Simulation summary

Crystal  Space group  Case  Functional  Remark  Result  experiment
SrPdBr6 (strontium palladium bromide)  R-3, rhombohedral  -  DD-r²SCANH  -  computed minimum vertical band gap 2.155 eV  -
Ga4AlSb5  Cm  +0.8% biaxial strain in the (11-20) plane  DFT (LDA)  -  strain energy E_s 1.353 meV per atom; average in-plane stress (σ_xx + σ_yy)/2 (tensile > 0) 0.952 GPa  -
CoPd5 intermetallic  Cmmm, orthorhombic  at a pressure of 7.5 GPa  LDA (VWN)  -  net magnetization 0.61 Bohr magnetons per atom  -
spinel In2CdS4  -  -  DFT-r2SCAN  -  ΔH_f -0.81 eV/atom  -
C22H12S4  P-1, triclinic  at a pressure of 3 GPa  SCC-DFTB+LJ (tight binding)  doubtful  hole effective mass (harmonic mean over directions) 3.602 m₀  -
CaC2 (calcium carbide)  I4/mmm, tetragonal  +1.5% (001) biaxial strain  DFT-PBEsol  -  lattice parameter a 3.882 Å; lattice constant c 6.333 Å; ρ_calc 2.230 g cm⁻³; mean distance to the closest neighbouring atom 1.686 Å; minimum distance from C to its nearest neighbors 1.262 Å; maximum distance from C to its first-shell neighbors 1.262 Å  unstrained CaC2 (C11 tetragonal, I4/mmm): a = 3.87, c = 6.37 Å; unstrained CaC2 (tetragonal, I4/mmm): density 2.22 g/cm³ (298 K)
TiNi6Ga  P4/mmm  +5.4% shear strain between [100] and [001]  HSE12s  -  computed VBM–CBM gap 0.00 eV  -
Y2Se3 (yttrium selenide)  P-3m1, trigonal  [1-100]–[0001] shear strain: +0.75%  QSGW  -  computed VBM–CBM gap 2.21 eV  -
Ca3TaO6 (calcium tantalum oxide)  C2/m, monoclinic  +4.5% (100) biaxial strain  rSCAN  -  density of electronic states g(E) within roughly 0.2 eV on either side of the Fermi level 0.876 states/eV per atom  -
Ba2Sc2O5 (barium scandium oxide)  P21/c, monoclinic  -  DFT-PBEsol  -  lowest photon energy hν with α ≥ 10 μm⁻¹ 4.922 eV; reflectance at 589 nm 10.25 %; n at 589 nm 1.942; absorption index k at 589 nm 0.000; n at 193 nm 2.195; absorption index k at 193 nm 1.206  -
Pt2Cu4Al intermetallic  R3m, rhombohedral  keeping the Ni2Cu4Al lattice  DFT-HSE06  -  density of electronic states g(E) within roughly 0.2 eV on either side of the Fermi level 0.267 states/eV per atom  -
LiGeNO  Pmmn, orthorhombic  keeping the LiSnNO lattice  DFT-HSE06  -  computed VBM–CBM gap 1.86 eV  -
Ga3NP2  P3m1, trigonal  -  WC  -  mean atomic volume 17.5 A^3/atom  -
C6H18Si2Se  C2/c, monoclinic  -  rVV10  -  mean atomic volume 10.1 A^3/atom  -
CmCl3  P63/m  +2.4% shear strain between [11-20] and [1-100]  LDA+U+SOC  -  computed VBM–CBM gap 3.92 eV  -
CF4  C2/c, monoclinic  at a pressure of 4 GPa  vdW-DF2  -  mean atomic volume 10.4 A^3/atom  CF4 (C2/c) at ambient pressure: volume 13.32 Å³/atom (diffraction)
La4AsPTe2  Pmm2, orthorhombic  -2% (001) biaxial strain  DFT-r2SCAN  -  computed VBM–CBM gap 0.00 eV  -
Mg2Hf2Sc intermetallic  I4/mmm, tetragonal  -  PET-OMat-S (machine-learned potential)  -  ΔH_f 0.06 eV/atom  -
PdGeSi  P4/nmm, tetragonal  -  MACE-MPA-0 (machine-learned potential)  -  elastic constant C44 6.37 GPa; ν (Hill average) 0.436; longitudinal acoustic velocity (polycrystalline average) 3.767 km/s; transverse sound velocity v_t of the polycrystalline aggregate 1.265 km/s; Debye temperature (elastic) 167.6 K  -
TiNbV2N4 (titanium niobium vanadium nitride)  P4/mmm, tetragonal  +1% (110) biaxial strain  PET-MAD-S 1.6 (machine-learned potential)  -  mean atomic volume 9.6 A^3/atom  -
Co3Cu5 intermetallic  Pmm2, orthorhombic  -  DFT-r2SCAN  -  net magnetization 0.68 Bohr magnetons per atom  -
TiSn3S7Te  P3m1, trigonal  under uniaxial strain of +2.4% in the [11-20] direction  r²SCAN+rVV10  -  mean atomic volume 23.5 A^3/atom  -
C6H3F3  C2/c  -  r²SCAN0  -  computed minimum vertical band gap 6.600 eV  -
cubic perovskite SrFeO3  Pm-3m  +2% biaxial strain in the (001) plane  rSCAN  -  net magnetization 0.79 Bohr magnetons per atom  unstrained SrFeO3 (Pm-3m): saturation moment per atom 0.7 μB (in a saturating field, 4 K, pulsed-field magnetization along [111])